Computed values

[DFT (r2SCAN)] Al4Cu4Si7Se10S8 [P1]: density = 3.58 g/cm^3, energy above the lowest-energy combination of other phases = 32 meV/atom, cohesive energy of the solid = 4.06 eV atom⁻¹
[DFT (r2SCAN)] SnPdRhHf2As(01-12) surface [R3m] (remark: may be polar): surface energy per unit area = 1.8 J/m²
[DFT (r2SCAN)] ZnS(01-12) surface [R3m] (remark: may be polar): surface energy per unit area = 0.9 J/m²
[r2SCAN+rVV10] Nb5S6F6 [C2/c] (remark: the magnetic order is undecided): maximum magnetic moment on an individual atom = 0.19 μB, magnetic polarization J = 0.04 T, magnitude of the spin polarisation of the Fermi-level density of states = 100 %, E(lowest non-FM order) − E(FM) = 0.0 meV per magnetic atom
[DFT (r2SCAN)] NiFeAs2 [Pmma]: net spin moment = 0.0 μ_B/atom
[r2SCAN+rVV10] InCdBr3 [Pnma]: shear modulus μ = 10 GPa, tensile modulus = 27 GPa
[DFT (r2SCAN)] Al2SrS4 [C2/c]: theoretical band-gap energy = 3.7 eV
[r2SCAN+rVV10] CaO3(111) surface [Aea2] (remark: may be polar): surface energy per unit area = 1.1 J/m²
[DFT (r2SCAN)] HfNbMoN3 [R3], (21-31) surface: surface energy per unit area = 2.9 J/m²
[DFT (r2SCAN)] Ir4Ti5 [P-3m1]: shear modulus μ = 64 GPa, tensile modulus = 174 GPa
[DFT (r2SCAN)] ScRu2 [Fd-3m]: incompressibility = 201 GPa
[DFT (r2SCAN)] RhVO4 [Cc]: density = 5.84 g/cm^3, cohesive energy of the solid = 5.42 eV atom⁻¹
[hybrid DFT (HSE06)] In2AlP3 [I-4m2]: theoretical min. direct gap = 2.10 eV, theoretical E_g (with SOC) = 2.06 eV
[hybrid DFT (HSE06)] Mo2ZnO4 [Fd-3m]: theoretical band-gap energy = 2.5 eV
[DFT (r2SCAN)] Co2CaP2 [I4/mmm]: incompressibility = 100 GPa
[DFT (r2SCAN)] CuSbS2 [P3m1]: mean atomic volume = 21 Å³ per atom; vs experimental value: CuSbS2 (Pnma): volume 20.70 Å³/atom (diffraction)